## beta-cesium lead triiodide, (001) biaxial strain, ε = -4.5%
PET-MAD-S 1.6 (machine-learned potential) results
volume: 45.8 Å³ per atom
lab value: unstrained CsPbI3 (Pnma): volume = 44.39 Å³/atom (293 K, diffraction)

## cubic Ba3NBi (No. 221)
PBEsol results
volume: 32.7 Å³ per atom

## monoclinic hafnium zirconium tantalum selenide (HfZrTa2Se8) (No. 10)
r²SCAN+D3(BJ) results
volume: 23.5 Å³ per atom

## rhombohedral ordered PbSe0.5Te0.5 (No. 166), (0001) biaxial strain, ε = +1%
GFN1-xTB (tight binding) results
volume: 28.1 Å³ per atom

## Sn3C (P-3m1)
LDA results
volume: 22.9 Å³ per atom

## orthorhombic sodium lanthanum hafnium oxide (NaLaHf2O6) (No. 38), at a pressure of 4 GPa
PBE results
volume: 13.6 Å³ per atom

## orthorhombic potassium lead iodide (K4PbI6) (No. 55), ε_[001] = +3%, uniaxial
SevenNet-l3i5 (machine-learned potential) results
volume: 45.2 Å³ per atom

## tetragonal Hf3TiCN3 (No. 99)
PBE results
volume: 11.5 Å³ per atom

## monoclinic FeOCl (iron oxychloride) (No. 13), ε_[100] = -1%, uniaxial
rev-vdW-DF2 results
volume: 15.9 Å³ per atom
lab value: unstrained FeOCl (Pmmn): volume = 16.47 Å³/atom (diffraction)

## hexagonal CaHCl (calcium hydride chloride) (No. 194)
WC results
volume: 16.5 Å³ per atom
lab value: CaHCl (P4/nmm): volume = 16.96 Å³/atom (diffraction)

## CoCl2 (P-3m1)
rVV10 results
volume: 20.7 Å³ per atom
lab value: CoCl2 (R-3m): volume = 21.09 Å³/atom (diffraction)

## Ta2W3CN4 (P-6m2), +2% biaxial strain in the (11-20) plane
PBEsol results
volume: 10.7 Å³ per atom

## SnMoS4 (Cm), -4.5% biaxial strain in the (100) plane
PBE+D3(BJ) results
volume: 18.8 Å³ per atom

## Fe3CoAu2 (P3m1)
PBEsol results
volume: 13.5 Å³ per atom

## tetragonal lead tin oxide (Pb3SnO4) (No. 99)
rev-vdW-DF2 results
volume: 19.9 Å³ per atom

## trigonal Cd3Hg3S5Se (No. 156), (0001) biaxial strain, ε = -2%
Stillinger-Weber (force field) results
volume: 24.8 Å³ per atom

## monoclinic Hf3SiO8 (No. 10), at a pressure of 10 GPa
PET-MAD-S 1.6 (machine-learned potential) results
volume: 10.9 Å³ per atom

## monoclinic Cu4SiCS6 (No. 5)
PBEsol results
volume: 17.4 Å³ per atom

## monoclinic iron boride (Fe4B3) (No. 15)
PBEsol results
volume: 8.2 Å³ per atom

## orthorhombic BaPbHfZrO6 (No. 47), (001) biaxial strain, ε = +3%
PBEsol results
volume: 14.8 Å³ per atom

## orthorhombic zinc tin nitride (No. 33)
PBE results
volume: 13.9 Å³ per atom

## monoclinic Si5Ge7 (No. 8)
PBEsol results
volume: 21.7 Å³ per atom

## tetragonal hafnium zirconium tantalum oxide (HfZrTa2O8) (No. 115)
SevenNet-l3i5 (machine-learned potential) results
volume: 11.2 Å³ per atom

## MgSnN2 (P3m1)
revPBE results
volume: 14.8 Å³ per atom

## TiGeO4 (Cmmm)
CHGNet 0.3.0 (machine-learned potential) results
volume: 10.2 Å³ per atom

## tetragonal Ba4ZrTiSn2O12 (No. 139), (100) biaxial strain, ε = -1%
PBEsol results
volume: 13.7 Å³ per atom

## monoclinic zirconium platinum selenide (ZrPtSe4) (No. 10), ε_[100] = -1.5%, uniaxial
PBE+D3(BJ) results
volume: 22.0 Å³ per atom

## trigonal In2B4N3Sb3 (No. 156)
rVV10 results
volume: 16.5 Å³ per atom

## monoclinic Cd4ZnSeS4 (No. 8), ε_[010] = +1.2%, uniaxial
SevenNet-l3i5 (machine-learned potential) results
volume: 25.6 Å³ per atom

## monoclinic Au-Ag-Sn compound AuAgSn3 (No. 5)
r²SCAN results
volume: 23.8 Å³ per atom

## rock-salt InAs (Fm-3m), -1.6% uniaxial strain along [110]
GFN1-xTB (tight binding) results
volume: 19.5 Å³ per atom
lab value: unstrained InAs (F-43m): volume = 27.79 Å³/atom (diffraction)

## HfTi2NbSi4 (Pmmm), -1.2% biaxial strain in the (001) plane
PBE results
volume: 15.6 Å³ per atom